DFT results

[PBE+D3(BJ)] trigonal SnTiS4 [P-3m1], -1.2% biaxial strain in the (0001) plane: volume per atom = 20.1 Å³/atom
[CHGNet 0.3.0 (machine-learned potential)] hexagonal Fe3Zr2Ge [P6_3/mmc], -1.2% biaxial strain in the (0001) plane: volume per atom = 14.8 Å³/atom
[MS2] orthorhombic HfTi2CN2 [Imm2] (remark: doubtful: it includes the strain energy of another functional's geometry): ΔHf = -1.52 eV/atom
[PET-OMAD-S+D3(BJ) (machine-learned potential)] 3R-tungsten disulphide [R3m], -3% biaxial strain in the (0001) plane: volume per atom = 15.7 Å³/atom; vs experimental value: unstrained WS2 (R3m): volume = 17.74 Å³/atom (diffraction)
[HSE06@PBE] spinel magnesium indate: calculated Eg = 3.45 eV
[PBE] MoS2, sheet, -0.5% uniaxial strain along a shortest lattice vector: ionization energy = 5.92 eV
[PBE] La2CH [R-3m]: D(E) averaged from about 0.2 eV below to about 0.2 eV above EF = 0.439 states/eV per atom, average vF = 4.169 10⁵ m/s
[PBEsol] hexagonal titanium monophosphide (TiP) [P6_3/mmc]: magnetization M = 0.10 μ_B/atom